GLLB-SC run on SiO2 (P6222), -0.8% biaxial strain in the (10-10) plane finished: CBM effective mass = 0.56 m_e [experiment: SiO2 (amorphous): electron mass = 0.5 m_e (film, tunnelling effective mass, thermally grown thin oxide, Fowler-Nordheim tunnelling)]
SevenNet-0+D3(BJ) (machine-learned potential) run on Zr2LaNaO6 (Pmma, No. 51), Pmma configuration, 67% heteroatomic pairs finished: mean atomic volume = 14 Å³/atom
rigid-ion Morse (force field) run on cobalt ferrite (Fd-3m, No. 227) finished: mean atomic volume = 10 Å³/atom
DFT-r2SCAN run on lutetium orthotantalate (P-4m2, No. 115) finished: mean atomic volume = 11 Å³/atom [experiment: LuTaO4 (P2/c): volume = 11.92 Å³/atom (diffraction)]
DFT-PBEsol run on ScBiSeTe2, 2D slab, uniaxial strain of +2.4% parallel to the shortest primitive vector finished: strain energy = 3.071 meV/atom, σ2D (uniaxial, tensile positive) = 1.492 N/m
DFT-PBE run on InAg2Mg (Fm-3m, No. 225), -4.5% axial strain in the [111] direction finished: applied uniaxial stress (σ > 0 for tension) = -6.978 GPa
DFT-r2SCAN run on W4N3 (I4/mmm, No. 139) finished: lattice parameter a = 4.243 Å, lattice constant c = 8.680 Å, density ρ = 16.53 g/cm3, average nearest-neighbor distance = 2.130 Å, shortest N nearest-neighbour distance = 2.121 Å, d_max from N to its first coordination shell = 2.170 Å
PET-MAD-S 1.6 (machine-learned potential) run on RuMo (P-6m2, No. 187), under biaxial strain of +0.8% in the (0001) plane finished: lowest zone-centre optic mode frequency (negative when imaginary) = 120.4 1/cm
WC run on carborundum (P63/mmc, No. 194) (remark: doubtful: it includes the strain energy of another functional's geometry) finished: total energy with respect to the R3m structure = 750.8 meV/atom
PET-MAD-S 1.6 (machine-learned potential) run on Mo2WN3 (P-3m1, No. 164), under biaxial strain of -1.6% in the (0001) plane finished: strain energy = 8.840 meV/atom, mean in-plane stress σ∥ (positive = tensile) = -9.376 GPa
GLLB-SC run on Al2SeS (P3m1, No. 156) finished: calculated band gap = 2.4 eV
DFT-r2SCAN run on Sn2Te3S (R-3m), on the lattice of Sn2Se3S finished: density of states within about 0.4 eV of the Fermi energy = 0.438 states/eV per atom
PET-MAD-S 1.6 (machine-learned potential) run on Pt2Si3 (P63/mmc, No. 194) (remark: without LO-TO splitting) finished: highest-frequency Γ mode without LO–TO splitting = 336 1/cm
DFT-PBE run on red copper oxide (R-3m, No. 166) finished: calculated Eg (direct) = 1.170 eV [experiment: Cu2O (cuprite, Pn-3m): band gap = 2.17 eV]
DFT-PBEsol run on InSbTe3, 2D slab, isotropic in-plane strain of +1.6% (remark: doubtful) finished: ionisation energy = 5.3 eV
DFT-r2SCAN run on BaSnS2 (P21/c), +2% uniaxial strain along [010], other dimensions held finished: hole effective mass (harmonic mean over directions) = 0.500 m_e, strain energy = 1.578 meV/atom, applied uniaxial stress (σ > 0 for tension) = 0.819 GPa